Calculated properties

At the DFT (PBEsol) level, VTeF$_2$ (space group P4/mmm, No. 123) (on the lattice of TaTeF2) shows a magnetic moment per atom of 0.29 μ_B/atom.
At the DFT (PBEsol) level, CuMnO$_2$ (space group P$\bar{1}$, No. 2) (+3% biaxial strain in the (001) plane) shows a magnetic moment per atom of 0.00 μ_B/atom.
According to DFT-LDA, Fe$_2$Pt$_3$Pd$_3$ (space group P4mm, No. 99) has a magnetic moment per atom of 1.05 μ_B/atom.
At the DFT (PBEsol) level, Co$_3$Fe (space group Pm$\bar{3}$m, No. 221) shows a magnetic moment per atom of 1.82 μ_B/atom.
At the r2SCAN meta-GGA level, LuSbV$_2$O$_8$ (space group I$\bar{4}$m2, No. 119) shows a magnetic moment per atom of 0.00 μ_B/atom.
When unstrained SrCoO3 (cubic perovskite, Pm-3m) is measured, the saturation moment per atom is 0.5 μB. According to DFT (PBE), cubic perovskite SrCoO$_3$ (+1% biaxial strain in the (001) plane) has a magnetic moment per atom of 0.48 μ_B/atom.
According to DFT-LDA, FeCoPt (space group C2/m, No. 12) (+2% biaxial strain in the (100) plane) has a magnetic moment per atom of 1.52 μ_B/atom.
At the DFT-LDA level, CoNiTi2O6 (space group R3) (remark: not the ground state) shows a magnetic moment per atom of 0.50 μ_B/atom.
At the DFT (PBE) level, Fe$_3$Ni$_3$C$_2$ (space group C2, No. 5) (-4.5% uniaxial strain along [001]) shows a magnetic moment per atom of 0.76 μ_B/atom.
At the r2SCAN meta-GGA level, TaMnRuAl (space group F-43m) (-1% biaxial strain in the (001) plane) shows a magnetic moment per atom of 0.25 μ_B/atom.
According to r2SCAN meta-GGA, RuCoNi (space group I4mm) has a magnetic moment per atom of 0.92 μ_B/atom.
According to DFT (PBE), Co$_2$PtAl (space group Pmmm, No. 47) (-1.6% biaxial strain in the (100) plane) has a magnetic moment per atom of 0.63 μ_B/atom.
At the DFT (PBEsol) level, Co$_6$TiSiGe$_5$ (space group P6mm, No. 183) (+1.5% uniaxial strain along [0001]) shows a magnetic moment per atom of 0.03 μ_B/atom.
According to PBE+U, Cu$_2$FeSiTe$_4$ (space group Fmm2, No. 42) (+0.8% biaxial strain in the (001) plane) has a magnetic moment per atom of 0.00 μ_B/atom.
According to PBE+U, CsCoCrF$_7$ (space group Cmcm, No. 63) has a magnetic moment per atom of 0.00 μ_B/atom.
According to AM05, La$_2$MnSnO$_6$ (space group C2/m, No. 12) (+2% uniaxial strain along [100]) has a magnetic moment per atom of 0.50 μ_B/atom.
According to PBE+U, Cs4CrO4 (space group C2/c) has a magnetic moment per atom of 0.22 μ_B/atom.
At the DFT (PBE) level, WVO4 (space group I-4m2) shows a magnetic moment per atom of 0.43 μ_B/atom.
According to PW91, Mn$_2$NCl (space group P$\bar{4}$m2, No. 115) has a magnetic moment per atom of 1.35 μ_B/atom.
According to AM05, ReS₆Sr₂V (space group Fm3̄m) has a magnetic moment per atom of 0.02 μ_B/atom.
At the LAK level, MoFeIr$_2$B$_2$ (space group Pmn2$_1$, No. 31) (+2% biaxial strain in the (010) plane) shows a magnetic moment per atom of 0.39 μ_B/atom.
At the r2SCAN meta-GGA level, CsMnCoF$_5$ (space group Imma, No. 74) shows a magnetic moment per atom of 0.25 μ_B/atom.
According to r2SCAN meta-GGA, GeVN2F2 (space group Pm) has a magnetic moment per atom of 0.17 μ_B/atom.
According to r2SCAN meta-GGA, K$_3$CoNiO$_4$ (space group Cmcm, No. 63) has a magnetic moment per atom of 0.22 μ_B/atom.
At the r2SCAN meta-GGA level, VHfCN (space group P4/mmm, No. 123) (on the lattice of TiHfCN) (remark: doubtful) shows a magnetic moment per atom of 0.41 μ_B/atom.
According to PBE+U, K$_3$CdFe$_2$F$_9$ (space group P4/mmm, No. 123) has a magnetic moment per atom of 0.00 μ_B/atom.
At the PBE+U level, NaFeSe$_2$O$_8$ (space group C2/m, No. 12) shows a magnetic moment per atom of 0.42 μ_B/atom.
At the DFT (PBEsol) level, Sn₂HfRuO₆ (space group P4/mmm, No. 123) (same cell size and shape as Sn₂HfZrO₆) shows a magnetic moment per atom of 0.15 μ_B/atom.
In the lab, LaCrGe3 (hexagonal, P63/mmc) shows a saturation moment per atom of 0.25 μB. According to r2SCAN meta-GGA, LaCrGe3 (space group P63/mmc) (spins ferromagnetic) has a magnetic moment per atom of 0.36 μ_B/atom.
At the PBE+U level, Na3LiNiO3 (space group Cc) shows a magnetic moment per atom of 0.25 μ_B/atom.
At the HSE06 hybrid DFT level, Sr$_2$ZrRuO$_6$ (space group P4/mmm, No. 123) shows a magnetic moment per atom of 0.21 μ_B/atom.
At the DFT-LDA level, Ag$_3$Co (space group Imm2, No. 44) (on the lattice of Ru3Co) shows a magnetic moment per atom of 0.31 μ_B/atom.